Calculated properties

crystal & space group & case & experiment & method & remark & result \\
\hline
tetragonal palladium zinc selenide (Pd$_{5}$ZnSe) & No. 123 & - & - & MACE-MPA-0 (machine-learned potential) & without LO-TO splitting & highest zone-center phonon 182 cm-1 \\
orthorhombic Al$_{3}$As$_{8}$B$_{5}$ & No. 25 & - & - & optB88-vdW & doubtful: it includes the strain energy of another functional's geometry & formation energy 0.4 eV/atom \\
AgCuVO4 & Pnma & - & - & r²SCAN & - & magnetic moment 0.0 μB/atom \\
rhombohedral CdGeMgO$_{6}$Zr & No. 146 & - & - & r²SCAN & - & density 5.888 g/cm³; mean distance to the nearest neighbour 1.968 Å; lattice constant a 5.245 Å; lattice constant c 14.08 Å; mean distance from the Zr site to its 6 nearest neighbours 2.113 Å \\
monoclinic CuI$_{4}$Sb & No. 10 & - & - & MACE-MPA-0+D3(BJ) (machine-learned potential) & - & volume 34 Å³/atom \\
tetragonal C$_{3}$NbSi$_{2}$ & No. 119 & under uniaxial strain of -2% in the [001] direction & - & GGA-PBEsol & - & volume 12 Å³/atom \\
Li2SnMoO6 & R3 & - & - & GGA-PBEsol & - & computed band gap 2.0 eV \\
ThPb & R-3m & - & - & PET-MAD-S 1.6 (machine-learned potential) & - & energy relative to the I41/amd structure 158.1 meV/atom \\
monoclinic indium gallium aluminum nitride (InGa$_{3}$Al$_{2}$N$_{6}$) & No. 8 & (001) biaxial strain, ε = +2% & - & PET-OMat-S+D3(BJ) (machine-learned potential) & - & energy relative to the unstrained cell 9.228 meV/atom; mean in-plane stress, positive in tension 6.096 GPa \\
tetragonal INaSiSr$_{2}$ & No. 99 & - & - & GGA-PBEsol & - & computed band gap 0.0 eV \\
monoclinic lithium iridate (Li$_{2}$IrO$_{3}$) & No. 12 & - & - & SevenNet-0 (machine-learned potential) & - & formation energy -1.1 eV/atom \\
orthorhombic intermetallic RuGa$_{2}$ & No. 70 & - & formation enthalpy = -123 kJ/mol (give or take 0.017, by direct synthesis calorimetry) & rev-vdW-DF2 & doubtful: it includes the strain energy of another functional's geometry & formation energy -0.4 eV/atom \\